O3-NaTiO2, (11-20) facet, film thickness 4.5 Å; SevenNet-0 (machine-learned potential); surface energy 0.91 J/m2
GeSb2Se2Te2 in R3m, No. 160, neutral selenium monovacancy (6-fold site), 28-site supercell; rVV10; mean outward shift of the defect site's first shell of neighbours -0.067 Å; largest shift of a host atom 0.127 Å
L12 Cu3Au in Pm-3m, No. 221, (111) facet, film thickness 11.0 Å; r2SCAN meta-GGA (remark: doubtful: it includes the strain energy of another functional's geometry); surface energy 1.31 J/m2
Ga2AlP3 in I-4m2, (100) surface, 7.7 Å film; PBEsol+D3(BJ) (remark: doubtful: it includes the strain energy of another functional's geometry); surface energy 1.22 J/m2
InAl2GaO6 in R3; SevenNet-l3i5 (machine-learned potential); energy of formation -2.31 eV/atom
CuBiOTe in P4/nmm, No. 129, (100) facet, film thickness 6.0 Å; PET-OMAD-S (machine-learned potential); surface energy 0.50 J/m2
WSeTe in P-3m1, sheet, 2 layers; HSE06@PBE; ionization energy 4.25 eV
CaNi2As2 in I4/mmm, No. 139; MACE-MPA-0 (machine-learned potential); volume 16.6 Å³/atom
LaBiPb2 in P4/mmm; DFT-LDA; volume 28.6 Å³/atom
Ir, (001) facet, film thickness 3.8 Å; GGA-PBEsol; work function 5.83 eV; vs experiment: work function 5.86 eV ((001) face, photoemission in a two-photon photoemission setup)
LaIrGe3 in I4mm, (100) surface, 11.2 Å film; PBE+rVV10L; calculated band gap 0.00 eV; vs experiment: bulk LaIrGe3 (I4mm): band gap 0 eV (a metal, no gap)
HfSiO4 in P-6m2, P substituting for O (next to 1 Si), 1 in 24; HSE06 hybrid DFT; calculated gap between filled and empty levels 2.410 eV; net spin moment of the cell 1 μB; largest spin moment on one atom 0.351 μB
tetragonal Cu2CdGeSe4; GGA-PBEsol; volume 22.7 Å³/atom
ThCd3 in P63/mmc, No. 194, (0001) facet, film thickness 7.3 Å; GGA-PBEsol (remark: doubtful); density of states within about 0.2 eV of the Fermi level 0.839 states/eV per atom
TaCu in R-3m, No. 166, (11-20) facet, film thickness 6.9 Å; GGA-PBEsol; work function 3.78 eV
TiTaAl2 in Pmmm, No. 47; GGA-PBEsol; volume 16.0 Å³/atom
ScGaAl2O6 in R3; GGA-PBE (remark: doubtful: it includes the strain energy of another functional's geometry); energy of formation -2.77 eV/atom
InGa5N6 in P31m, No. 157, (10-10) facet, film thickness 14.6 Å; PET-OMat-S (machine-learned potential); surface energy 1.56 J/m2
MoSeTe in P3m1, No. 156, 2D sheet, layer number N = 1; rev-vdW-DF2 (remark: doubtful); electron affinity 4.39 eV
stishovite (SiO2) in P42/mnm, No. 136, (100) facet, film thickness 6.3 Å; GGA-PBEsol; electron affinity 4.05 eV; vs experiment: SiO2 (amorphous): electron affinity 0.9 eV (300 K, approximate)
HfZrGe2O8 in C2, No. 5, neutral germanium monovacancy (site 2 of 2), 24-site supercell; GGA-PBEsol (remark: doubtful: it relaxed to a cell whose proportions differ from the given one's by over 8%); calculated widest gap near the Fermi level 3.435 eV; calculated gap between filled and empty levels 0.219 eV
In2GaP3 in P3m1, No. 156, (11-20) facet, film thickness 6.1 Å; PBE0@PBE; electron affinity 4.19 eV
AuAg6 in R-3, No. 148; EAM (force field); volume 17.0 Å³/atom
InSbSeTe2 in R3m, No. 160, 2D sheet, layer number N = 1; PBE+D3(BJ) (remark: doubtful); electron affinity 4.90 eV